Calculated properties

Ru<sub>7</sub>Ir<sub>5</sub> (P3m1) by DFT-HSE06 => calculated electronic band gap 0.0 eV
NaGaCl3Br (Cm), -3.6% uniaxial strain along [010] by DFT-r2SCAN => electron effective mass 0.64 mₑ
Sn<sub>3</sub>In<sub>5</sub>AuNi<sub>3</sub> (Cm) by SevenNet-0 (machine-learned potential) => volume per atom 21 Å^3/atom
CuLi<sub>5</sub>Y<sub>4</sub>La<sub>2</sub> (I4/mmm) by DFT-r2SCAN => volume per atom 26 Å^3/atom
SiCl2F3I (Cmce) by HSE06+D3 (remark: doubtful: it relaxed to a cell whose proportions differ from the given one's by over 8%) => calculated electronic band gap 3.7 eV
UCd2P2O10 (C2/m) by DFT-HSE06 => calculated electronic band gap 3.6 eV
NiCO5 (P1), spins up-down-up-down by rVV10 => mean nearest-neighbour (NN) spacing 1.373 angstrom
SnCsH (P2<sub>1</sub>/m) by BEEF-vdW => calculated electronic band gap 0.5 eV
B<sub>7</sub>As<sub>3</sub>Sb<sub>4</sub> (R3), (0001) plane strained biaxially by -1.2% by DFT-HSE06 => strain perpendicular to the (0001) plane 0.310 %
Si (C2/m), (010) plane strained biaxially by +1.2% by PET-MAD-S 1.6 (machine-learned potential) => lowest Γ-point phonon frequency excluding acoustic modes (imaginary reported as negative) 124.9 cm^-1
Rh<sub>3</sub>Mn<sub>2</sub>Sb (P-3m1) by TM => E<sub>form</sub> -0.4 eV per atom
GaS (R-3m) by B3PW91 => calculated minimum direct band gap 2.969 eV [measured: GaS (3-layer polytype, R-3m): band gap 2.55 eV (film, room-temperature photoluminescence)]
CuPd<sub>5</sub> (P4/mmm) by EAM (force field) => single-crystal elastic constant C44 72.86 GPa, ν<sub>H</sub> 0.377, isotropic aggregate V<sub>P</sub> 4.609 km/s, shear sound speed (polycrystalline) 2.050 km/s, θ<sub>D</sub> from the mean sound velocity 283.5 K
Hf<sub>2</sub>N<sub>2</sub>Se (P6<sub>3</sub>/mmc), (0001) plane strained biaxially by +1.6% by DFT-r2SCAN => directionally averaged hole effective mass (harmonic mean) 0.429 mₑ, energy difference ΔE with respect to the unstrained lattice 8.264 meV/atom, mean in-plane stress σ<sub>∥</sub> (positive = tensile) 5.551 GPa
NiTa2Cl12 (P-1), -2.4% uniaxial strain along [100] by r²SCAN+rVV10 => maximum distance from Ta to its first-shell neighbors 2.464 angstrom, average lateral strain 0.560 %
AuSbTe<sub>2</sub> (Cmmm) by PET-MAD-S 1.6 (machine-learned potential) (remark: without LO-TO splitting) => highest optical phonon frequency at Γ 175 cm^-1